First-principles data

At the DFT (r2SCAN) level, calcium cobalt phosphide (CaCo4P2) (space group P42/mnm) shows a field gradient Vzz (Ca) of -1.86 ×10²¹ V/m², a field gradient's asymmetry (Ca) of 0.33, a quadrupole coupling size (Ca) of 1.83 MHz, a highest NQR line (Ca) of 0.388 MHz, a field gradient Vzz (Co) of 2.38 ×10²¹ V/m² and a field gradient's asymmetry (Co) of 0.88.

According to hybrid DFT (HSE06), rubidium potassium mercury fluoride (Rb2KHgF6) (space group P-1) has a calculated band gap of 1.62 eV.

At the DFT (r2SCAN) level, strontium gold indium germanide (Sr2Au3InGe4) (space group P-4m2) shows a colour CIELAB (L*) of 77, a colour CIELAB (a*) of -1, a colour CIELAB (b*) of 2 and a colour CIELAB (C*) of 2.

According to DFT (r2SCAN), ScMg2Ru intermetallic (space group P4mm) has a formation energy of -0.22 eV/atom.

According to r²SCAN+U, NaCaFeAmO6 (space group F-43m) has a nearest neighbours (Fe–O) of 1.95 Å, a nearest neighbours (Am–O) of 2.05 Å, a nearest neighbours (Ca–O) of 2.83 Å and a nearest neighbours (Na–O) of 2.83 Å.

According to r²SCAN+rVV10 shifted to the HSE06 gap, LaGdO2Br2 (space group P4mm) has a refractive index at 589 nm (across c) of 2.10 and a refractive index at 589 nm (along c) of 2.04.

At the r²SCAN+rVV10 level, (CO2)(Cl2) (space group C2/m) shows an electron density of states mass of 12 m_e, an effective density of conduction states at 300 K of 9.8e+20 per cm³, a distance to the next conduction band of 2.96 eV, a hole mass of 4.3 m_e, a hole density of states mass of 12 m_e and an effective density of valence states at 300 K of 9.9e+20 per cm³.

According to r²SCAN+rVV10, Rb3PaPu2Se6 (space group C2/m) has a sizes of spin moments (with spin-orbit coupling, Pa) of 1.01 μB, a sizes of spin moments (with spin-orbit coupling, Pu) of 4.92 μB and a net spin moment (with spin-orbit coupling) of 11.63 μB per formula unit.

At the hybrid DFT (HSE06) level, magnesium beryllium bromide (MgBe2Br6) (space group C2/c) shows a calculated band gap of 5.73 eV.

At the DFT (r2SCAN) level, LaNiIr intermetallic (space group P-6m2) shows a quadrupole coupling size (Ni) of 20.8 MHz and a highest NQR line (Ni) of 10.4 MHz.

At the r²SCAN shifted to the HSE06 gap level, KPa(PO4)2 (space group P-3) shows an onset of direct absorption at 1 per μm of 4.93 eV, a calculated onset above band gap of 0.47 eV, an onset of direct absorption at 10 per μm of 5.03 eV, a direct absorption at 589 nm of 0.00 per μm and an efficiency of an ideal solar cell 0.5 μm thick by direct absorption of 0.0 %.

According to DFT (r2SCAN), PbZn4SiTeO10 (space group Pnma) has an electron density of states mass of 1.9 m_e, an effective density of conduction states at 300 K of 6.4e+19 per cm³, a distance to the next conduction band of 0.00 eV, a hole mass of 4.2 m_e, a hole density of states mass of 4.7 m_e and an effective density of valence states at 300 K of 2.6e+20 per cm³.

At the r²SCAN+U level, CuCo2(PO4)2 (space group P-1) shows an electron effective mass of 12.00 m_e.

At the DFT (r2SCAN) level, La3YCu2 intermetallic (space group Pmc21) shows a nearest neighbours (La–Cu) of 2.84 Å and a nearest neighbours (Y–Cu) of 2.89 Å.

At the r²SCAN+U level, sodium manganese oxide (NaMn2O4) (space group Pnma) shows an energy above hull of 0.0 meV/atom and a density of 4.61 g/cm³.

At the DFT (r2SCAN) level, samarium ruthenium boride (SmRu2B2) (space group Fddd) shows a bulk modulus of 188 GPa.

At the hybrid DFT (HSE06) level, manganese oxide (Mn3O4) (space group C2/m) shows a sizes of the largest moments within atomic spheres (Mn) of 4.03 μB and a sizes of the largest moments within atomic spheres (O) of 0.13 μB. Measurements on Mn3O4 (I41/amd) find an ordered moment of 4.2 μB (give or take 0.1, for Mn²⁺ on the tetrahedral site, the largest, at 10 K, by neutron diffraction, on a powder of the natural mineral).

According to DFT (r2SCAN), Mg4Ga5Al2 intermetallic (space group P2/m) has a states at the Fermi level of 0.38 per eV per atom.

According to hybrid DFT (HSE06), CuZnF4 (space group I-4) has a calculated band gap of 5.36 eV.

At the DFT (r2SCAN) level, strontium gallium silicide (Sr5GaSi2) (space group I4/mcm) shows a states at the Fermi level per eV per atom of its element (Sr 4d) of 0.27, a states at the Fermi level per eV per atom of its element (Ga 4s) of 0.004, a states at the Fermi level per eV per atom of its element (Ga 4p) of 0.78 and a states at the Fermi level per eV per atom of its element (Si 3p) of 0.58.

According to DFT (r2SCAN), Mn5Rh intermetallic (space group Amm2) has a mean Bader basin volume (Mn) of 13.2 Å³ and a mean Bader basin volume (Rh) of 19.4 Å³.

According to DFT (r2SCAN), lanthanum nickel indium antimonide (La2Ni4InSb3) (space group P-4m2) has a wavelength (dip in reflectance) of 720 nm and a reflectance (dip in reflectance) of 42 %.

At the r²SCAN+rVV10 level, ZrSe2IBr (space group P-1) shows an electron effective mass of 2.90 m_e.

At the DFT (r2SCAN) level, Nb2PdGa3 (space group P63/mmc) shows a volume of 15.4 Å³/atom.